Simulation summary

Q: What does r2SCAN meta-GGA give for SnGa7 (space group R3)?
A: The calculated band gap is 0.00 eV.

Experiment gives InGaZnO4 (R-3m) a band gap of 3.27 eV (powder, optical gap).
Q: What does HSE06 hybrid DFT give for InGaZnO4 (space group R3m)?
A: The calculated band gap is 2.79 eV.

Task: estimate the DFT-LDA result for AgPb4O4Cl (space group P4/n) (-2.25% biaxial strain in the (001) plane).
Answer: calculated band gap 2.07 eV

Q: What does DFT (PBEsol) give for Si5C4Ge (space group Cm)?
A: The calculated band gap is 0.00 eV.

Experiment gives unstrained CsCdCl3 (P63/mmc) an optical gap of 4.75 eV (optical absorption).
Task: estimate the PBE0@PBE result for cubic CsCdCl3 (space group Pm-3m) (+3% biaxial strain in the (001) plane, other dimensions held).
Answer: calculated band gap 3.74 eV

In the lab, ScNbO4 (monoclinic wolframite-type, P2/c) shows a band gap of 4.8 eV (powder, UV-vis diffuse reflectance).
Q: What does r2SCAN0 give for ScNbO4 (space group P-4m2)?
A: The calculated band gap is 4.39 eV.

Q: What does DFT (PBE) give for HfTiNbN3 (space group I4mm) (+1% uniaxial strain along [110], other dimensions held)?
A: The calculated band gap is 0.00 eV.

Q: What does DFT (PBEsol) give for CaHfMoO6 (space group P312)?
A: The calculated band gap is 2.66 eV.

Task: estimate the DFT (PBEsol) result for Al3GaSb4 (space group P-43m) (+2% biaxial strain in the (001) plane).
Answer: calculated band gap 0.24 eV

As measured, unstrained CaS (Fm-3m) has a band gap of 4.43 eV (roughly, an indirect gap between Γ and X, at an unstated temperature).
Q: What does HSE06@PBE give for CaS (space group Fm-3m) (on the lattice of SrS)?
A: The calculated band gap is 3.91 eV.

Task: estimate the r2SCAN+rVV10 result for Hf2ZrSe3Te3 (space group P3m1) (-1% biaxial strain in the (0001) plane).
Answer: calculated band gap 0.00 eV

Q: What does revPBE give for InGa7P8 (space group P3m1)?
A: The calculated band gap is 1.09 eV.